{"compound": "trigonal BaSrZn2SiSn", "space_group": "P3m1", "method": "PBEsol", "N(E) within ~0.2 eV of E_F [states/eV per atom]": 0.278, "directionally averaged resistivity–mean free path product [10⁻¹⁶ Ω m²]": 46.57, "in-plane ρ_0 × λ (⊥ c) [10⁻¹⁶ Ω m²]": 33.80}
{"compound": "D022 vanadium trialuminide", "system": "+6.75% shear, axes [100] and [001]", "method": "PBEsol", "N(E) within ~0.2 eV of E_F [states/eV per atom]": 0.251, "average Fermi velocity [10⁵ m/s]": 2.014, "strain energy [meV atom⁻¹]": 22.09, "shear stress σ_s [GPa]": 7.298}
{"compound": "orthorhombic Pt2Fe", "space_group": "Immm", "method": "SCAN", "N(E) within ~0.2 eV of E_F [states/eV per atom]": 0.610, "average Fermi velocity [10⁵ m/s]": 4.994, "spin polarization P close to the Fermi level [%]": -16.47, "largest atomic spin magnetic moment [μ_B]": 3.348}
{"compound": "α-Ti", "space_group": "P63/mmc", "system": "-1% uniaxial strain along [11-20]", "method": "PBEsol", "N(E) within ~0.2 eV of E_F [states/eV per atom]": 1.132, "average Fermi velocity [10⁵ m/s]": 2.693, "strain energy [meV atom⁻¹]": 0.827, "uniaxial stress (tension positive) [GPa]": -1.409}
{"compound": "D019 GaFe3", "system": "uniaxial [0001] strain of -0.8%", "method": "LDA", "N(E) within ~0.2 eV of E_F [states/eV per atom]": 1.112, "spin polarization P close to the Fermi level [%]": 11.15, "largest atomic spin magnetic moment [μ_B]": 1.734, "strain energy [meV atom⁻¹]": 0.744, "uniaxial stress (tension positive) [GPa]": -2.585, "experiment": "unstrained GaFe3 (Fm-3m): ordered moment = 1.7 μB (for Fe)"}
{"compound": "NbTi3C4", "space_group": "Pmmm", "method": "LDA", "N(E) within ~0.2 eV of E_F [states/eV per atom]": 0.257}
{"compound": "rhombohedral IrZnF6", "space_group": "R-3", "method": "PBEsol+U+SOC", "N(E) within ~0.2 eV of E_F [states/eV per atom]": 0.692, "largest atomic spin magnetic moment [μ_B]": 0.015}
{"compound": "Heusler HfRu2Sn", "space_group": "Fm-3m", "method": "r2SCAN+SOC", "N(E) within ~0.2 eV of E_F [states/eV per atom]": 0.100}